DFT results

| Crystal | Space group | Case | Functional | Remark | Result | experimental value |
|---|---|---|---|---|---|---|
| InAlO3 | R32, #155 | - | MACE-MPA-0+D3(BJ) (machine-learned potential) | - | mean atomic volume 11 Å³ per atom | - |
| K5PS4Cl2 | Amm2, #38 | - | DFT-HSE06 | - | calculated smallest valence-to-conduction band gap at the same k-point 4.007 eV | - |
| GaIn2Sb3 | Cc, #9 | - | DFT-PBEsol | - | formation energy -0.1 eV atom⁻¹ | - |
| Ag2CuSn | Pm, #6 | - | DFT-PBE | - | formation energy 0.0 eV atom⁻¹ | - |
| FeCuSi4 | R-3m, #166 | - | DFT-r2SCAN | - | calculated E_gap 0.0 eV | - |
| Zr3Al3C5 | P63/mmc | - | MS2 | - | mean density of states in a window of roughly ±0.4 eV centred on EF 0.087 states/eV per atom | - |
| CeRh2As2 | P4/nmm | - | MACE-MPA-0 (machine-learned potential) | - | mean atomic volume 18 Å³ per atom | - |
| Te | C2/m, #12 | - | revTPSS | - | mean atomic volume 32 Å³ per atom | Te (P3121): volume 34.00 Å³/atom (diffraction) |
| Y2GeSiO7 | Cm, #8 | +0.75% uniaxial deformation along [001] | DFT-PBE | doubtful | directionally averaged hole effective mass (harmonic mean) 3.284 m_0 | - |
| Sc2AgTiN4 | P-6m2 | -0.5% biaxial strain in the (0001) plane | DFT-PBE | - | mean density of states in a window of roughly ±0.2 eV centred on EF 0.176 states/eV per atom; E(ε) − E(0) 0.646 meV/atom; mean in-plane stress σ∥ (positive = tensile) -1.559 GPa | - |
| MnPtPdNi | Pmmm | - | DFT-r2SCAN | - | mean density of states in a window of roughly ±0.2 eV centred on EF 0.579 states/eV per atom; mean magnitude of the group velocity on the Fermi surface 4.740 10⁵ m/s; spin polarization around the Fermi energy -21.07 %; maximum spin magnetic moment on a single atom 3.907 μB | - |
| SnPtS2Se2 | P3m1 | - | rev-vdW-DF2 | - | a 3.723 Å; c-axis lattice parameter 11.01 Å; mass per unit volume 6.733 g/cc; average nearest-neighbor distance ⟨dNN⟩ 2.558 Å | - |